Formula  Space group  Case  Method  Remark  Highest phonon wavenumber at q = 0 (without LO–TO splitting) [1/cm]  experimental value
SrCa3Ag6Ga2  No. 160  -  GGA-PBEsol  without LO-TO splitting  191  -
MgLaScCd  No. 216  -  HSE03  without LO-TO splitting  210  -
epsilon-Cu3Sn  No. 59  -3.6% biaxial strain in the (010) plane  MACE-MPA-0 (machine-learned potential)  without LO-TO splitting  223  -
chalcopyrite zinc tin diphosphide  No. 122  +1.6% uniaxial strain along [001], other dimensions held  LDA  without LO-TO splitting  353  -
L12 NbZn3  -  -  r²SCAN  without LO-TO splitting  248  -
YAsS2  No. 8  -  GGA-PBEsol  without LO-TO splitting  357  -
Ag2CuAl  No. 47  -  HSE06  without LO-TO splitting  227  -
V4NiPd  No. 65  +1.5% biaxial strain in the (001) plane  GGA-PBEsol  without LO-TO splitting  296  -
YSH  No. 194  -2% biaxial strain in the (11-20) plane  HSE06  without LO-TO splitting  1271  -
MgZn7O8  P3m1  +3% biaxial strain in the (0001) plane, other dimensions held  r²SCAN  without LO-TO splitting  509  -
Ti2Si2TeSe  No. 99  -  r²SCAN  doubtful: it relaxed to a cell whose proportions differ from the given one's by over 8%; without LO-TO splitting  388  -
ZnHg4SSeTe3  Cm  on the lattice of CdHg4SSeTe3  GGA-PBEsol  without LO-TO splitting  222  -
RuRh7  No. 225  -  GGA-PBEsol  without LO-TO splitting  245  -
ordered In0.4Al0.6As  No. 119  at 4 GPa  HSE06  without LO-TO splitting  397  -
Cu2CrS4  P-42m  +2% biaxial strain in the (001) plane, other dimensions held  rVV10  without LO-TO splitting  445  -
ordered RuGe0.25Si0.75  No. 146  -  BEEF-vdW  without LO-TO splitting  419  -
zinc metasilicate ilmenite  -  -  GGA-PBEsol  without LO-TO splitting  767  -
BaSrZnP2  No. 36  -  GGA-PBEsol  without LO-TO splitting  275  -
titanium trisulphide (TiS3)  No. 63  -1.5% biaxial strain in the (010) plane  r²SCAN+D3(BJ)  without LO-TO splitting  569  unstrained TiS3 (monoclinic, P21/m): highest zone-centre phonon 556 cm⁻¹ (300 K, Raman spectroscopy)
LaCo2Ga2B  No. 123  -  PET-OMat-S (machine-learned potential)  without LO-TO splitting  525  -
In7AsSb6  No. 160  -  GGA-PBEsol  without LO-TO splitting  203  -
InGaAsBi  No. 156  -  GGA-PBEsol  without LO-TO splitting  233  -
K2LiAgThO4  No. 8  -  r²SCAN  without LO-TO splitting  621  -
aluminium tetraoxycarbide (Al4CO4)  No. 36  +0.5% biaxial strain in the (001) plane  r²SCAN  without LO-TO splitting  913  -